Calculated properties

Hf2S3Te (P3m1) by PBE+rVV10L → calculated band gap 0.00 eV
rhombohedral Zr2W2C3 (R3m), +1% biaxial strain in the (0001) plane by LDA → calculated band gap 0.00 eV
high quartz (SiO2), -3% biaxial strain in the (0001) plane by PBE+D3(BJ) → calculated band gap 6.84 eV [experiment: unstrained SiO2 (phase not stated): band gap = 9.0 eV (indirect)]
Pb2TiSnO6 (P4/mmm) by PBE → calculated band gap 1.88 eV
antifluorite Na2O by PBEsol → calculated band gap 1.94 eV
3R-WS2 (R3m) by HSE06@PBE → calculated band gap 1.36 eV [experiment: optical gap = 2.07 eV (3R)]
monoclinic MgZnSi2O6 (Cm), +1.5% biaxial strain in the (100) plane, other dimensions held by PBEsol → calculated band gap 3.29 eV
Ge5S3Se7 (Cm), on the lattice of Sn5S3Se7 by PBE+D3(BJ) → calculated band gap 0.00 eV
trigonal ordered Ge0.875Si0.125 (P3m1) by MS2 → calculated band gap 0.44 eV
monoclinic NbMo2Se4 (C2/m) by r²SCAN → calculated band gap 0.00 eV
rhombohedral ordered Cd0.5Zn0.5S (R3m), -1% biaxial strain in the (0001) plane by AM05 → calculated band gap 1.36 eV
trigonal PtS2 (P-3m1) by r2SCAN+rVV10 (remark: doubtful: it relaxed to a cell whose proportions differ from the given one's by over 8%) → calculated band gap 0.78 eV [experiment: band gap = 0.7 eV (powder, quoted from Hulliger)]